| formula | symmetry | functional | theoretical VBM–CBM gap [eV] | experimental value |
|---|---|---|---|---|
| Ca2Os2Si2C | C2/m, no. 12 | GGA-PBEsol | 0.00 | - |
| KSc2NbO6 | R3, no. 146 | GGA-PBEsol | 3.49 | - |
| Sc2Al2BiSb | I4mm, no. 107 | r2SCAN+rVV10 | 0.00 | - |
| CaAl2S4 | I422, no. 97 | HSE | 4.62 | CaAl2S4 (Fddd): band gap = 4.63 eV (single crystal, 300 K, optical energy gap) |